DFT results

Formula, Space group, System, Functional, Remark, Result, measured
GeSSe, -, sheet, PBEsol, doubtful, E_vac − E_CBM 5.89 eV, -
Hf2ZrSi3O12, P1, -, WC, doubtful, reciprocal of the direction-averaged inverse hole effective mass 2.301 m0, -
Yb2SO, P4/mmm, +2% biaxial strain in the (001) plane, PBE, -, c lattice constant 5.247 Å; mass per unit volume 8.732 g cm⁻³; out-of-plane strain normal to (001) -0.480 %, -
alpha-GeSe, -, +0.75% uniaxial strain along [001], rev-vdW-DF2, -, reciprocal of the direction-averaged inverse hole effective mass 0.355 m0, -
NbTaSe5, Amm2, -, SevenNet-l3i5 (machine-learned potential), -, frequency of the lowest Γ-point optical mode (negative values denote imaginary frequencies) -64.81 cm⁻¹, -
SrKCO3F, P-6m2, +3% uniaxial strain along [0001], PBE+D3(BJ)-ATM, doubtful, reciprocal of the direction-averaged inverse hole effective mass 1.902 m0, -
TlKPb2I6, P4/mmm, -, HSE06@PBE, -, theoretical band gap Eg 1.82 eV, -
Al5Mg2, I4/mmm, -1.2% uniaxial strain along [110], PBEsol, -, average volume per atom 17.6 A^3/atom, -
α-AlAsO4, -, -, PBEsol, -, elastic constant C33 83.68 GPa; elastic constant C44 31.67 GPa; Poisson's ratio νH in the Hill approximation 0.186; polycrystalline longitudinal sound velocity 4.338 km s⁻¹; shear sound speed (polycrystalline) 2.695 km s⁻¹; Debye temperature from elastic constants 367.9 K, -
TiGe2O6, C2, +3% uniaxial strain along [001], PBEsol, -, largest Ge–ligand distance in the first coordination shell 1.762 Å; ⟨ε⊥⟩ -0.430 %, -
MnS, Fm-3m, -, r2SCAN, not the ground state, magnetization M 2.42 μ_B/atom, -
WSiC2, P-4m2, -, PBEsol, -, frequency of the lowest Γ-point optical mode (negative values denote imaginary frequencies) 186.9 cm⁻¹, -
HfZr5N6, C2/m, +4.5% shear strain between [010] and [001], PBEsol, -, mean nearest-neighbour distance 2.234 Å; minimum first-shell coordination distance d_min of Zr 2.242 Å; largest Zr–ligand distance in the first coordination shell 2.337 Å, -
BaSi6N8, Imm2, -, PBEsol+D3(BJ), -, average volume per atom 11.8 A^3/atom, -
Fe2WB3, Amm2, -, PBE, -, lattice parameter a 8.891 Å; cell length b 3.058 Å; c lattice constant 7.938 Å; mass per unit volume 10.10 g cm⁻³; mean nearest-neighbour distance 1.998 Å, -
wurtzite InN, P63mc, -, MS2, -, average volume per atom 15.5 A^3/atom, volume = 15.39 Å³/atom (diffraction)